Simulation summary

With SevenNet-l3i5 (machine-learned potential), we obtain for Cd2 Cl1 F1 O1 (#67) a volume of 24 Å³ per atom. Calculations on ordered GaP0.8As0.2 (#160) with DFT-PBEsol yield a formation energy of -0.4 eV per atom. With GFN1-xTB (tight binding), we obtain for fluorite-type NiSi2 (at 8 GPa) a volume of 14 Å³ per atom. Measurements on NiSi2 (Fm-3m) at ambient pressure find a volume of 13.17 Å³/atom (diffraction). With DFT-PBEsol, we obtain for YAlO3 (R3m) a hole mass (harmonic mean over directions) of 3.485 m_e. Calculations on PbGe (I-4m2) with DFT (LDA) yield a calculated band gap of 0.0 eV. Calculations on SiO2 (I41/amd) (+1.5% biaxial strain in the (100) plane) with TPSS yield a calculated band gap of 6.2 eV. As measured, unstrained SiO2 (phase not stated) has a band gap of 9.0 eV (indirect). With HSE06@PBE, we obtain for the lead tin oxide Pb3SnO4 (#6) (+1% biaxial strain parallel to (001)) a calculated band gap of 2.4 eV. Calculations on L12 FePt3 (at the lattice parameters of VPt3) with DFT-PBEsol yield a density of states within about 0.2 eV of the Fermi level of 1.152 states/eV per atom, a mean Fermi velocity of 3.131 10⁵ m/s, a spin polarisation near the Fermi level of -38.26 %, a largest spin moment on one atom of 3.211 μB, a Drude plasma energy (mean over directions) of 5.812 eV and a resistivity times mean free path, ρλ (mean over directions) of 7.535 10⁻¹⁶ Ω m². Measurements on unstrained FePt3 (Cu3Au type, Pm-3m) find an ordered moment of 3.3 μB (for Fe, 0 K, saturation moment). Calculations on W3MoS6Se2 (P3m1) (-1.5% uniaxial strain along [11-20]) with PBE+D3(BJ) yield a hole mass (harmonic mean over directions) of 0.751 m_e, an energy relative to the unstrained cell of 3.135 meV/atom and a uniaxial stress, positive in tension of -3.607 GPa. With DFT-PBE, we obtain for intermetallic PdPt3 (#225) (remark: doubtful: it includes the strain energy of another functional's geometry) a formation energy of 0.1 eV per atom. Calculations on zinc-blende MnN (#216) with PET-OMat-S (machine-learned potential) yield a volume of 10 Å³ per atom. Calculations on W2MoO9 (Cmmm) (-0.75% uniaxial strain along [010]) with DFT-PBE (remark: doubtful: the gap is so narrow that the bands may be inverted) yield a mean electron effective mass of 0.23 electron masses. With DFT-r2SCAN, we obtain for cubic Laves phase SrPd2 a density of states within about 0.2 eV of the Fermi level of 0.373 states/eV per atom, a shear modulus (Hill average) of 35.13 GPa, a Young's modulus (Hill average) of 93.41 GPa, an elastic constant C11 of 126.0 GPa, an elastic constant C12 of 73.91 GPa and an elastic constant C44 of 42.94 GPa. Calculations on ordered Ge0.4Si0.6 (#160) with DFT-PBEsol yield a formation energy of 0.0 eV per atom. With PET-MAD-S 1.6 (machine-learned potential), we obtain for CdSnP2 (R3m) (-2.4% uniaxial strain along [1-100], other dimensions held) an energy relative to the unstrained cell of 4.585 meV/atom and a uniaxial stress, positive in tension of -2.362 GPa. With DFT-PBE, we obtain for the niobium vanadium oxide NbVO4 (#10) (remark: not the ground state) a net magnetic moment of 0.0 μB per atom.